Calculated properties

GGA-PBEsol gives Ag2CdSnSe3S [Pm] a shear modulus (Hill average) of 10.46 GPa, a Young's modulus (Hill average) of 29.37 GPa, a highest zone-centre vibration of the computed cell of 252.1 cm⁻¹, an energy of mixing from Ag2CdSnS4 and Ag2CdSnSe4 in the Pm structure of 18.39 meV/atom, a Poisson's ratio (Hill average) of 0.404 and a longitudinal speed of sound in a polycrystal of 3.397 km/s.
rVV10 gives AuS2I [C2221] a volume of 29.4 Å³/atom.
HSE predicts that MgGeAs2 [I-42d] (at 4.5 GPa) has a change in volume of -6.372 %.
GGA-PBEsol gives C4GeSi4Sn [I-4] (remark: doubtful) a mean electronic relative permittivity of 10.45 and a long-wavelength refractive index (mean over directions) of 3.233.
rVV10 gives Hf3SSe2Te3 [P1] (remark: without LO-TO splitting) a top optical phonon of 267 cm-1.
r²SCAN gives palladium platinum silver sulfide (PdPtAgS3) [C2/m] a volume of 18.6 Å³/atom.
r²SCAN gives BrLuMoO4 [P-1] (+1.6% strain along the [001] axis, no transverse cell relaxation) an energy relative to the unstrained cell of 1.654 meV/atom and a uniaxial stress, positive in tension of 1.897 GPa.
DFT-LDA predicts that ZrNi2Al [Fm-3m] has a density of states within about 0.2 eV of the Fermi level of 0.799 states/eV per atom and a mean Fermi velocity of 3.420 10⁵ m/s.
Experiment gives BCuS2 (I-42d) an optical gap of 3.61 eV (at an unstated temperature, by diffuse reflectance, on a powder). HSE gives chalcopyrite BCuS2 (+1% strain along the [110] axis, no transverse cell relaxation) a calculated smallest direct gap of 2.781 eV.
GGA-PBEsol gives B2NP [P-4m2] an elastic Debye temperature of 1305 K.
PET-OMat-S (machine-learned potential) predicts that CaCuAl [I4/mmm] has an energy of formation of -0.23 eV/atom.
HSE gives La2PdIrIn4 [Amm2] a volume of 23.5 Å³/atom.
r²SCAN gives GaAl2As3 [Imm2] (at 1 GPa) a lattice constant a of 3.997 Å, a lattice constant b of 11.99 Å, a lattice constant c of 5.647 Å, a density of 4.278 g/cm³, a mean distance to the nearest neighbour of 2.445 Å and a shortest distance from Al to its first shell of neighbours of 2.445 Å.
AM05 gives intermetallic Ru2NiAl2 [I4mm] a density of states within about 0.4 eV of the Fermi level of 1.090 states/eV per atom.
r²SCAN predicts that As6In7P [R3m] (2 GPa) has a volume of 27.2 Å³/atom.
DFT-LDA gives Cs3Li3Sb2 [R-3m] an energy of formation of -0.54 eV/atom.
r²SCAN+D3(BJ) predicts that Mg2S4Si [Fd-3m] has an energy of formation of -1.29 eV/atom.
HSEsol predicts that strontium palladium hydride (SrPdH4) [Immm] has a volume of 11.9 Å³/atom.
PET-OMat-S (machine-learned potential) gives spinel nickel germanate (8 GPa) a volume of 9.9 Å³/atom.
DFT-LDA predicts that intermetallic MgScTi [P3m1] (at the lattice parameters of MgScZr) has a calculated band gap of 0.00 eV.
PBEsol+U gives CaOTeZn [P6_3mc] a hole mass (harmonic mean over directions) of 0.311 m_e.
In experiments on unstrained BaSi2 (orthorhombic), the band gap is 1.3 eV (polycrystal, resistivity vs temperature). r²SCAN gives BaSi2 [P6/mmm] (-3% biaxial strain in the (11-20) plane, other dimensions held) a calculated band gap of 0.00 eV.
HSEsol gives Y2SiTe [P4/mmm] a calculated band gap of 0.00 eV.
HSE predicts that AlAuGa2Ir2Ti3 [Amm2] has an energy of formation of -0.80 eV/atom.